Simulation summary

We ran DFT (LDA) on 3C-silicon carbide (uniaxial strain ε = -1% along [110]) and found that its computed direct band gap is 4.506 eV. Measurements on unstrained SiC (3C, F-43m) find a smallest direct gap of 6.0 eV (298 K).
We ran HSE06@PBE on MgZnSe2 (space group P3m1) (-1.5% biaxial strain in the (0001) plane) and found that its computed direct band gap is 2.702 eV.
When In2AlPAs2 (space group I-4m2) is calculated with GW (G0W0@PBEsol), the computed direct band gap is 1.289 eV.
We ran HSE06@PBE on alpha-quartz SiO2 (space group P3121) (+1.2% biaxial strain in the (0001) plane) and found that its computed direct band gap is 7.915 eV. Experiment gives unstrained SiO2 (P42/mnm) an optical gap of 8.75 eV (single crystal, 290 K, optical absorption threshold).
We ran DFT-PBEsol on calcium hexafluorosilicate (space group Fm-3m, #225) and found that its computed direct band gap is 7.494 eV.
When magnesium antimonide (space group P-3m1, #164) is calculated with GW (G0W0@LDA), the computed direct band gap is 1.621 eV.
We ran DFT (r2SCAN) on BeCdZnTe3 (space group P3m1) and found that its computed direct band gap is 1.698 eV.
When α-potassium bifluoride (at 16 gigapascals) is calculated with DFT (LDA), the computed direct band gap is 8.399 eV.
When Ca3PCl3 (space group Pm-3m, #221) (biaxially strained by +3% in the (001) plane, cell otherwise fixed) is calculated with HSE06@PBE, the computed direct band gap is 2.965 eV.
When ordered GeS0.5Te0.5 (space group R3m, #160) is calculated with PBE+rVV10L, the computed direct band gap is 0.577 eV.
We ran HSE06@PBE on wurtzite cadmium selenide (-2% biaxial strain parallel to (0001)) and found that its computed direct band gap is 1.406 eV. Experimentally, unstrained CdSe (P63mc) has a band gap of 1.7 eV (bulk).
When MgO (space group Fm-3m) (+1.5% shear strain between [110] and [001]) is calculated with PBE0@PBE, the computed direct band gap is 7.091 eV. In experiments on unstrained MgO (Fm-3m), the band gap is 7.8 eV.
We ran GW (G0W0@PBE) on zinc-blende ZnSe (space group F-43m) (at 1 GPa) and found that its computed direct band gap is 2.463 eV. Measurements on ZnSe (cubic, F-43m) at ambient pressure find a band gap of 2.8 eV.
When SrHgO2 (space group R-3m) (+1.5% biaxial strain in the (0001) plane) is calculated with DFT-PBEsol, the computed direct band gap is 2.882 eV.
We ran DFT (LDA) on hexagonal lanthanum oxide (uniaxial strain ε = -2.4% along [0001]) and found that its computed direct band gap is 3.820 eV. In the lab, La2O3 (C-form, Ia-3) shows an optical gap of 5.6 eV (film, onset of strong absorption, UV absorption edge).
When ScInN2 (space group P4/mmm) (-3% biaxial strain in the (001) plane, other dimensions held) is calculated with hybrid DFT (HSE06), the computed direct band gap is 2.190 eV.
When scheelite-type strontium molybdate is calculated with HSE06@PBE, the computed direct band gap is 5.573 eV.
When layered LiRhO2 (space group R-3m) is calculated with GW (G0W0@PBE), the computed direct band gap is 2.682 eV.
When wurtzite zinc telluride (space group P63mc, #186) (at 4.5 gigapascals) is calculated with GLLB-SC, the computed direct band gap is 2.539 eV. In experiments on ZnTe (P63mc), the band gap is 2.3 eV (nanostructure, micro-photoluminescence of single nanowires at room temperature).
When ordered Ga0.5Al0.5N (space group R3m, #160) (uniaxial strain ε = +1% along [1-100]) is calculated with HSE06@PBE, the computed direct band gap is 3.933 eV.
When cubic potassium antimonide is calculated with HSE06@PBE, the computed direct band gap is 1.447 eV. Experimentally, K3Sb (Fm-3m) has a band gap of 1.4 eV (cubic, p-type photocathode).
We ran DFT-PBE on BN (space group F-43m) and found that its computed direct band gap is 8.800 eV. When BN (hexagonal (layered), P63/mmc) is measured, the smallest direct gap is 6.42 eV (film, 300 K, photocurrent excitation spectroscopy).
When sodium hexafluoroantimonate (space group Fm-3m, #225) (uniaxial strain ε = +3% along [111]) is calculated with DFT (r2SCAN), the computed direct band gap is 6.095 eV.
When zinc blende cadmium telluride (space group F-43m, #216) (uniaxial strain ε = -1% along [111]) is calculated with PBE0, the computed direct band gap is 2.105 eV. Measurements on unstrained CdTe (sphalerite, F-43m) find a band gap of 1.5 eV (at Γ).